Simulation summary

Be2Nb2O7 (P-1), temperature: 300 | Boltzmann equation in the hybrid HSE06 | orientationally averaged κ_ph at T = 300 K from the BTE with HSE06 force constants: 9.90 W m-1 K-1 | lattice thermal conductivity along the least conductive direction at 300 K (BTE, HSE06): 8.79 W m-1 K-1 | HSE06 Boltzmann-transport lattice thermal conductivity anisotropy (highest/lowest direction) at 300 K: 1.27 | HSE06-BTE average phonon linewidth normalized by frequency at 300 K: 2.28 % | coherence fraction κ_C/κ_L at 300 K (HSE06, BTE): 5.04 %
Pa2Fe3Co (Cm, #8) | r²SCAN | bulk modulus K: 122 GPa
LaAuO3 (Pbcm, #57) | r²SCAN | calculated direct gap E_g^dir: 2.25 eV
Mg(OH)Br (P-3m1) | HSE06 | calculated direct gap E_g^dir: 2.91 eV
Ni2CrVO6 (R3, #146) | r2SCAN+U | atomic volume: 9.7 Å3/atom
Sc2Mg12N3 (P3m1, #156) | phonons alone in r2SCAN, at 300 K | conduction-electron mean free path at 300 K calculated with r2SCAN plus any correction for spin-orbit interaction: 11.5 nm | r2SCAN electron-phonon resistivity at 300 K, SOC-corrected where applicable: 23.16 uOhm cm
Li4ZnGa2 (R-3m), (10-11) surface | r²SCAN | γ_surf: 0.59 J m⁻²
Sb4O4BrF3 (Pm, #6), (101) surface plane | r2SCAN+rVV10 | γ_surf: 0.23 J m⁻²
YScO2(O2) (Cm), (001) surface | r²SCAN (remark: may be polar) | γ_surf: 1.46 J m⁻²
delafossite CuFeO2 | r2SCAN+U | atomic volume: 11.4 Å3/atom [lab value: volume = 11.41 Å³/atom (diffraction)]
Na3Cu3SeS2 (Cmcm, #63) | r2SCAN+rVV10 with independent particles and HSE06's gap, where absorption reaches 1 per μm | threshold energy hν for an absorption coefficient of 1 per micron: 1.47 eV
ScZr4Os5 (P4/m, #83) | the Boltzmann equation for a metal (on r2SCAN's electron-phonon coupling, with PBEsol's spin-orbit correction) | conduction-electron mean free path at 300 K calculated with r2SCAN plus any correction for spin-orbit interaction: 57.3 nm | r2SCAN electron-phonon resistivity at 300 K, SOC-corrected where applicable: 3.62 uOhm cm | ρ(300 K) for 8 nm × 8 nm wire (r2SCAN, SOC-corrected where applicable): 23.7 uOhm cm | Drude scattering time τ at 300 K: 61.1 fs | r2SCAN electrical resistivity anisotropy ratio (max/min, including any SOC correction): 1.11 | r2SCAN electron-phonon resistivity at 300 K in the lowest-resistivity direction, including any SOC correction: 3.38 uOhm cm